Mg3Ga2O6 (R3m) by LMBJ (remark: doubtful) => hole mass (harmonic mean over directions) 3.193 m_e
Ti-Ni-Ga compound TiNi2Ga (P4/mmm, #123) by r²SCAN (remark: without LO-TO splitting) => top optical phonon 306 cm-1
VSnTeS2Se (Cm) by HSE => net moment 0.23 μB/atom
Heusler NbNi2Sn by r²SCAN => bulk modulus 188 GPa
L12 PtNi3, uniaxial ε_[110] = +3%, ε_⊥ = 0 by GGA-PBEsol => density of states within about 0.2 eV of the Fermi level 1.609 states/eV per atom, mean Fermi velocity 2.552 10⁵ m/s, spin polarisation near the Fermi level -68.38 %, largest spin moment on one atom 0.774 μB, energy relative to the unstrained cell 11.21 meV/atom, uniaxial stress, positive in tension 10.46 GPa
Ta-Pt-Ni compound TaPt6Ni2 (C2/m, #12) by GGA-PBEsol => energy of formation -0.37 eV/atom
Pb2SeTe (P4/mmm, #123) by GW (G0W0 from r2SCAN) => theoretical band gap 0.48 eV; vs measured: PbSe0.5Te0.5 (alloy, Fm-3m): band gap = 0.3 eV (300 K, optical gap)
C14H10Br4FeS9 (P-1, #2), at 4 gigapascals by r2SCAN+D3(BJ) (remark: without LO-TO splitting) => top optical phonon 3164 cm-1
kesterite copper zinc silicon sulfide (I-4, #82), cell parameters taken from Cu2ZnGeS4 by TASK => mean electron mass 0.29 m_e
SnReS4 (C2/m), at 4 GPa by HISS => net moment 0.47 μB/atom
tantalum carbide (P63/mmc, #194), initially NiAs-type by GGA-PBEsol => bulk modulus 316 GPa; vs measured: TaC (Fm-3m): bulk modulus = 330 GPa (298 K, isothermal)
Ag-Au-In compound AgAu2In (Cmc21, #36) by rev-vdW-DF2 (remark: doubtful: it includes the strain energy of another functional's geometry) => energy of formation -0.05 eV/atom